Simulation summary

Formula & Space group & Theory & Result & experiment \\
\hline
Ba$_3$GaS$_4$Cl & Pnma & r2SCAN+rVV10 shifted to the HSE06 gap & long-wavelength refractive index 2.13; high-frequency relative permittivity 4.56; index of refraction n for 589 nm light 2.21; zero-frequency electronic birefringence Δn(0) 0.049; double refraction for 589 nm light 0.054; Abbe no. 22 & - \\
ilmenite-type CaSnO$_3$ & - & DFT-r2SCAN & bulk modulus B 138 GPa & CaSnO3 (Pnma): bulk modulus = 166 GPa (powder, ultrasonic interferometry) \\
Nb3RuB7 & Cmcm & DFT-r2SCAN & average Nb Bader charge 1.43 e; average Ru Bader charge -0.07 e; average B Bader charge -0.60 e & - \\
Bi$_2$MnPd$_3$O$_8$ & P$\bar{1}$ & r2SCAN+U & C$_{24}$ -5.1 GPa; C$_{25}$ 9.2 GPa; C$_{26}$ 14.2 GPa; C$_{34}$ 27.7 GPa; C$_{35}$ -3.4 GPa; C$_{36}$ -1.3 GPa & - \\
C$_{10}$H$_{10}$FNO$_3$S & P$\bar{1}$ & r2SCAN+rVV10 & zz component of the N electric-field-gradient tensor in its principal axis system -6.66 ×10²¹ V/m²; quadrupole asymmetry parameter for nitrogen 0.38; N quadrupolar coupling magnitude 3.29 MHz; highest-frequency N NQR line 2.79 MHz; zz component of the S electric-field-gradient tensor in its principal axis system -19.9 ×10²¹ V/m²; quadrupole asymmetry parameter for sulfur 0.39 & - \\
Co3Rh2Ir4 & C2/m & DFT-r2SCAN & saturation magnetization 0.72 T; spin polarisation at the Fermi level -21 % & - \\
Ir$_2$Cu$_3$Zn$_3$ & Pmmm & DFT-r2SCAN & bulk modulus B 190 GPa & - \\
PtAgSb$_6$ & C2/m & r2SCAN+rVV10 & avg. Bader vol. (Pt) 23.9 Å^3; avg. Bader vol. (Ag) 20.9 Å^3; avg. Bader vol. (Sb) 29.0 Å^3 & - \\
Sr2Ag7In12 & P-6 & DFT-r2SCAN & Fermi-level DOS projected onto Sr 4d orbitals (per eV per Sr atom) 0.38; Fermi-level DOS projected onto Ag 4d orbitals (per eV per Ag atom) 0.055; Fermi-level DOS projected onto In 5s orbitals (per eV per In atom) 0.10; Fermi-level DOS projected onto In 5p orbitals (per eV per In atom) 0.39 & - \\
PdRh$_3$Se$_8$ & C2/m & r2SCAN+rVV10 & lightness in the CIE L*a*b* color space 77; a* (CIELAB colour) 0.00; b* coordinate in CIELAB colour space 0.00; C* value in CIELAB color space 0.00 & - \\
La3ZrAs4 & Cmmm & r2SCAN+rVV10 & V/N 26.6 Å³ per atom & - \\
BaPt$_3$Au$_2$ & P6/mmm & DFT-r2SCAN & V/N 20.3 Å³ per atom & - \\
Sr$_2$(SeO$_4$)F$_2$ & C2/c & r2SCAN shifted to the HSE06 gap & long-wavelength refractive index 1.65; high-frequency relative permittivity 2.72; index of refraction n for 589 nm light 1.66; zero-frequency electronic birefringence Δn(0) 0.022; double refraction for 589 nm light 0.023; Abbe no. 66 & - \\
Cs$_4$TlPu$_3$O$_{12}$ & I4/mmm & r2SCAN+U & hull distance 58 meV per atom; density 7.58 g/cc & - \\
ZnPdTeO$_6$ & P$\bar{3}$1c & DFT-r2SCAN & electron band mass 1.40 m_0 & - \\
Ca$_2$Cr$_2$O$_7$ & P$\bar{1}$ & r2SCAN+U & hull distance 55 meV per atom; density 3.47 g/cc & - \\